Computed values

[PET-OMAD-S (machine-learned potential)] tetragonal Sn7Sb (I-42m) (remark: without LO-TO splitting): highest zone-center phonon = 139 cm⁻¹
[GGA-PBEsol] wurtzite ZnTe, under +3.38% shear between [0001] and [1-100] (remark: without LO-TO splitting): highest zone-center phonon = 184 cm⁻¹; vs experiment: unstrained ZnTe (zinc blende, F-43m): highest zone-centre phonon = 177 cm⁻¹ (single crystal, 300 K, off-resonance Raman)
[HSE] monoclinic In3Al3P5As (Cm) (remark: without LO-TO splitting): highest zone-center phonon = 440 cm⁻¹
[HSE] cubic HfCu3 (Pm-3m), lattice parameters set to VCu3 values (remark: without LO-TO splitting): highest zone-center phonon = 216 cm⁻¹
[HSE] tetragonal Ti2WNi (P4/mmm) (remark: without LO-TO splitting): highest zone-center phonon = 324 cm⁻¹
[r²SCAN] trigonal SiGe4C (P3m1), P = 4.5 GPa (remark: without LO-TO splitting): highest zone-center phonon = 669 cm⁻¹
[BEEF-vdW] rhombohedral Zr3N4 (R-3m) (remark: without LO-TO splitting): highest zone-center phonon = 656 cm⁻¹
[AM05] Ca2SF2 (P-3m1), +1.5% shear strain between [0001] and [1-100] (remark: without LO-TO splitting): highest zone-center phonon = 329 cm⁻¹
[HSE] tetragonal CdSe (P42/mnm) (remark: without LO-TO splitting): highest zone-center phonon = 190 cm⁻¹
[r²SCAN] PtPdIn (C2/m), +1.8% shear strain between [010] and [001] (remark: without LO-TO splitting): highest zone-center phonon = 185 cm⁻¹
[GGA-PBEsol] rhombohedral GaAlPAs (R3m), uniaxial strain ε = -3% along [0001] (remark: without LO-TO splitting): highest zone-center phonon = 444 cm⁻¹
[LDA] hexagonal ScPdGa (P-6m2) (remark: without LO-TO splitting): highest zone-center phonon = 242 cm⁻¹